Simulation summary

formula; symmetry; case; method; remark; top optical phonon [cm⁻¹]; measured
SrPtZnAl2; I4mm; -; r2SCAN; without LO-TO splitting; 295; -
SiGe4C; P3m1; +1.5% uniaxial strain along [1-100]; PET-MAD-S 1.6 (machine-learned potential); without LO-TO splitting; 639; -
spinel nickel germanate; -; at 12 GPa; PET-OMat-S (machine-learned potential); without LO-TO splitting; 769; -
Ti6Zn2As; P-62m; -; PET-OMAD-S (machine-learned potential); without LO-TO splitting; 304; -
3R-MoS2; R3m; +1% uniaxial strain along [1-100]; HSE06+D3; without LO-TO splitting; 493; unstrained MoS2 (P63/mmc): highest zone-centre phonon 470 cm⁻¹ (300 K, infrared reflectivity)
ScZr2MgN; P4/mmm; -; HSE06; without LO-TO splitting; 527; -
Hg3STe2; Imm2; -; PET-OMAD-S (machine-learned potential); without LO-TO splitting; 245; -
PbSiGe2; C2/m; +1% uniaxial strain along [010]; r2SCAN; without LO-TO splitting; 374; -
ZnAg3; Pmmm; -; SevenNet-0 (machine-learned potential); without LO-TO splitting; 147; -
Ni2AuAl; P4/mmm; -; r2SCAN; without LO-TO splitting; 282; -
CdHgZn6S8; P3m1; -; r2SCAN; without LO-TO splitting; 346; -
zinc metastannate (ZnSnO3); Amm2; -; MACE-MPA-0 (machine-learned potential); without LO-TO splitting; 667; -
BaSrSn; F-43m; -; PBEsol; without LO-TO splitting; 98; -
LaTi2Zn; P4mm; -; HSE06; without LO-TO splitting; 279; -
Al2TeSe; P-6m2; -; HSE06+D3; without LO-TO splitting; 457; -
InGaAsP; P-4m2; -0.75% uniaxial strain along [001]; PET-OMat-S (machine-learned potential); without LO-TO splitting; 326; -
YCuMnGe2; I-4m2; -; PET-OMat-S (machine-learned potential); without LO-TO splitting; 254; -
Sc4Sb3Se; Cmmm; -; HISS; without LO-TO splitting; 264; -
Hf2SSe2Te; P3m1; +1.5% uniaxial strain along [11-20]; rVV10; without LO-TO splitting; 277; -
RuPtAgAl; F-43m; -; PBEsol; without LO-TO splitting; 255; -
Mg4SnSe2Te3; R3m; -; PET-OMAD-S (machine-learned potential); without LO-TO splitting; 282; -
BaCaAlAu2; I-4m2; -; PBEsol; without LO-TO splitting; 244; -
CaAg3Ga2; Cmmm; -; PBEsol; without LO-TO splitting; 231; -
BiSbAs2; R3m; -1% uniaxial strain along [1-100]; LDA; without LO-TO splitting; 213; -